We ran r2SCAN+SOC on a neutral phosphorus-site vacancy (4-fold site) in BaCu₂P₂ (P4/nmm) (30-site supercell) (remark: doubtful: the average over energy may be far from the value at the Fermi level itself, and can even change the other way) and found that its DOS within ~0.4 eV of E_F is 0.352 states/eV per atom.
When a neutral iridium-site vacancy (site 2 of 3) in Sc₃Ir₂Co (P3̄m1) (36 atoms per supercell, pure elements as reference) is calculated with GGA-PBEsol, the formation energy E_f is 1.90 eV.
When ferrosoferric oxide (Fe₃O₄) (I4₁/amd) is calculated with r²SCAN, the DOS within ~0.4 eV of E_F is 0.484 states/eV per atom, the spin polarization near the Fermi level is -99.81 % and the max. atomic spin moment m_s is 4.038 μ_B. In the lab, Fe3O4 (Fd-3m) shows an ordered moment of 3.6 μB (single crystal, for Fe, 298 K, B (octahedral) site, possibly 1.2% Ti, room temperature uncertain).
We ran r²SCAN on the Ca₂PdAl₃ (101̄0) surface (P6₃/mmc) (film 4.8 angstroms in thickness) and found that its calculated band gap is 0.00 eV.
We ran GGA-PBEsol on the In₃AlAs₄ (112̄0) surface (P3m1) (film 8.4 angstroms in thickness) and found that its valence band maximum below the vacuum level is 5.22 eV.
We ran PBEsol+DMFT on Zr₂Fe₂In (P4/mbm) and found that its largest long-lived d-shell local moment in the paramagnetic state is 0.893 μ_B and its maximum instantaneous local moment of a d shell is 1.928 μ_B.
When a neutral As-on-Ga antisite (site 2 of 5) in InGa5As4Sb2 (P3m1) (36-atom cell) is calculated with r2SCAN0 (remark: doubtful), the total spin moment m_s of the cell is 0.500 μ_B and the max. atomic spin moment m_s is 0.054 μ_B.
We ran r2SCAN+D4+SOC on a 2D form of MgBrAt (C2/m) (layer count 2) and found that its cleavage energy is 0.15 J m-2.
When the (010) surface of Y2Te3 (Fddd) (12.1 Å film) is calculated with GGA-PBEsol, the calculated band gap is 0.64 eV.
We ran r²SCAN on the (010) surface of SrTiO3 (P21/m) (7.7 Å film) and found that its calculated minimum direct band gap is 4.188 eV. Measurements on bulk SrTiO3 (perovskite, Pm-3m) find a smallest direct gap of 3.75 eV (ellipsometry).
When tellurium-site antimony (next to 3 Cd and 1 Zn) in Cd₅ZnTe₆ (I222) (1 in every 12 substituted) is calculated with vdW-DF, the substitution energy E_sub is 1.32 eV.
We ran GGA-PBEsol on Rb₂Ga₂Se₃S (P1) and found that its V/N is 30.4 Å³/atom.